| Crystal | Symmetry | System | Theory | Remark | Result | experiment |
|---|---|---|---|---|---|---|
| orthorhombic Sr₂Au₃Ag₄ | Fmmm, No. 69 | [001] axis strained uniaxially by -1.5% | r2SCAN+SOC | - | electronic density of states near the Fermi level (within about 0.2 eV) 0.337 states/eV per atom | - |
| rhombohedral W₄Te₃ | R3̄m, No. 166 | - | vdW-DF-C09 | - | electronic density of states near the Fermi level (within about 0.4 eV) 0.725 states/eV per atom | - |
| orthorhombic NaAgSe | Cmme, No. 67 | - | PBEsol | - | K_0 24 GPa | - |
| trigonal Sb₃GaN₄ | P3m1, No. 156 | same cell size and shape as In₃GaN₄ | r2SCAN | - | lowest ω_opt(Γ) (< 0 if imaginary) -172.2 cm^-1 | - |
| tetragonal Sr₂RuSnO₆ | P4/mmm, No. 123 | - | r2SCAN | - | electronic density of states near the Fermi level (within about 0.2 eV) 0.192 states/eV per atom; spin polarization near E_F -91.85 %; largest atomic spin magnetic moment 1.144 μ_B | - |
| orthorhombic CuAsSe | Pbcn, No. 60 | - | r2SCAN | - | cell volume per atom 21.4 A^3/atom | volume 21.29 Å³/atom (diffraction) |
| monoclinic CoZn₁₃ | C2/m, No. 12 | - | HSE06 | - | electronic density of states near the Fermi level (within about 0.4 eV) 0.176 states/eV per atom | - |
| cubic Cs₂KYBr₆ | Fm3̄m, No. 225 | biaxial ε_∥ = +3.6%, (001) plane | B3PW91 | - | calculated E_g (direct) 5.760 eV | - |
| CoAu3 | Pm-3m | - | HSE06 | not the ground state; doubtful | net magnetic moment μ 0.51 Bohr magnetons per atom | - |
| ReFeGe | P63/mmc | on the lattice of MnFeGe | MGGAC | - | net magnetic moment μ 1.01 Bohr magnetons per atom | - |
| orthorhombic ordered Ba₀.₅Sr₀.₅Al₂S₂Se₂ | C222, No. 21 | - | MACE-MPA-0 (machine-learned potential) | - | cell volume per atom 27.0 A^3/atom | - |
| monoclinic IrCo₄ | C2/m, No. 12 | [100] axis strained uniaxially by -0.8% | PET-OMat-S (machine-learned potential) | - | strain-induced change in total energy 0.695 meV per atom; uniaxial stress (tension positive) -2.387 GPa | - |
| Mn3Ga | Pmm2 | - | r2SCAN | - | net magnetic moment μ 2.71 Bohr magnetons per atom | Mn3Ga (D022, I4/mmm): saturation moment per atom 0.26 μB |
| rhombohedral ZnSnO₃ | R32, No. 155 | same cell size and shape as ZnPbO₃ | HSEsol | - | calculated band gap E_g 2.76 eV | ZnSnO3 (phase not stated): band gap 3.5 eV (1e+20 carriers per cm³) |
| 2H-InAgO₂ | - | - | SevenNet-l3i5+D3(BJ) (machine-learned potential) | - | cell volume per atom 15.1 A^3/atom | InAgO2 (R-3m): volume 14.63 Å³/atom (diffraction) |
| rhombohedral Ti₂CoCuAl₄ | R3̄m, No. 166 | +1% (112̄0) biaxial strain, out-of-plane dimension fixed | PBEsol | - | calculated band gap E_g 0.00 eV | - |